LDA gives AlB2-type VB2 in P6/mmm (-0.8% biaxial strain in the (0001) plane) a V/N of 7.4 Å³/atom. In the lab, unstrained VB2 (P6/mmm) shows a volume of 7.93 Å³/atom (295 K, diffraction).

BEEF-vdW predicts that tetragonal W2MoSi2 in P4/mbm has a V/N of 14.5 Å³/atom.

HSE06 predicts that rhombohedral CaTiCl6 in R-3 has a V/N of 26.0 Å³/atom.

MACE-MPA-0+D3(BJ) (machine-learned potential) predicts that InGa3Tl4Se8 in P3m1 (+1% biaxial strain in the (0001) plane) has a V/N of 28.6 Å³/atom.

r2SCAN gives tetragonal MgB2Se4 in I4/m a V/N of 20.6 Å³/atom.

PBEsol gives Ba2Mg6SnSi2 in Cm a V/N of 26.4 Å³/atom.

r2SCAN gives rhombohedral NaHoO2 in R-3m a V/N of 13.7 Å³/atom.

rev-vdW-DF2 gives tetragonal carbon bisulfide in P4_2/mnm (under 1.5 GPa pressure) a V/N of 22.4 Å³/atom.

PET-OMAD-S (machine-learned potential) predicts that hexagonal tantalum(III) nitride in P6_3/mmc has a V/N of 10.4 Å³/atom. In the lab, TaN (P63/mmc) shows a volume of 9.89 Å³/atom (diffraction).

MACE-MPA-0+D3(BJ) (machine-learned potential) predicts that Cs2Cu2HfSe4 in C2 has a V/N of 28.2 Å³/atom.

r2SCAN predicts that Mg2CrN3 in C2/c has a V/N of 11.0 Å³/atom.

r2SCAN predicts that BeAl2SiN4 in I-42m has a V/N of 9.4 Å³/atom.

r2SCAN gives trigonal TiMoVO6 in P-31c a V/N of 10.3 Å³/atom.

r2SCAN gives rhombohedral Be2Mg3Se2Te3 in R3m (ε_biax = -1% in the (0001) plane) a V/N of 26.0 Å³/atom.

r2SCAN+D3(BJ) gives alpha-oxygen (O) (initialized in the C2/m phase) a V/N of 17.4 Å³/atom.

r2SCAN gives hexagonal TiPd7 in P-6m2 a V/N of 14.9 Å³/atom.

HSE06 gives kotulskite (palladium monotelluride) a V/N of 21.3 Å³/atom. In the lab, PdTe (P63/mmc) shows a volume of 21.17 Å³/atom (diffraction).

PET-OMat-S (machine-learned potential) gives HfZrNbN2 in R3m a V/N of 13.7 Å³/atom.

PBEsol predicts that monoclinic SrEuGa8 in C2/m has a V/N of 20.1 Å³/atom.

PBEsol predicts that monoclinic MgGeS3 in C2/c has a V/N of 20.6 Å³/atom.

PET-OMAD-S+D3(BJ) (machine-learned potential) gives C7H5N in Pc a V/N of 9.7 Å³/atom. In the lab, it shows a volume of 10.72 Å³/atom (135 K, diffraction).

SevenNet-0 (machine-learned potential) predicts that orthorhombic zirconium orthogermanate in Pmmm has a V/N of 11.7 Å³/atom. Experimentally, ZrGeO4 (I41/a) has a volume of 10.41 Å³/atom (diffraction).

SevenNet-0 (machine-learned potential) gives Sn4S3Te in Amm2 (-0.8% biaxial strain in the (100) plane) a V/N of 27.7 Å³/atom.

SevenNet-0+D3(BJ) (machine-learned potential) predicts that rhombohedral As2S2Se in R3m (ε_biax = -1% in the (0001) plane) has a V/N of 20.9 Å³/atom.

MACE-MPA-0 (machine-learned potential) gives orthorhombic RbKAuBr4 in Pmmm a V/N of 38.9 Å³/atom.

PBEsol gives Hf4InGa in C2/m a V/N of 20.1 Å³/atom.

r2SCAN predicts that CsInMo2O8 in P-3m1 has a V/N of 20.2 Å³/atom.

r2SCAN+D3(BJ) gives trigonal Sn3Zr2SSe9 in P3m1 (under uniaxial strain of +1.5% in the [11-20] direction) a V/N of 25.8 Å³/atom.

WC predicts that cubic dicopper selenide in Pn-3m has a V/N of 22.5 Å³/atom. Experiment gives Cu2Se (F-43m) a volume of 16.60 Å³/atom (diffraction).

r2SCAN gives tetragonal ZrAu4 in I4/m a V/N of 18.0 Å³/atom.

r2SCAN predicts that cubic Mn4FeRu3Ni4Ga4 in P-43m has a V/N of 12.5 Å³/atom.

PBEsol gives orthorhombic HfSc2Pt2Ag3 in Amm2 (under 20 GPa pressure) a V/N of 16.2 Å³/atom.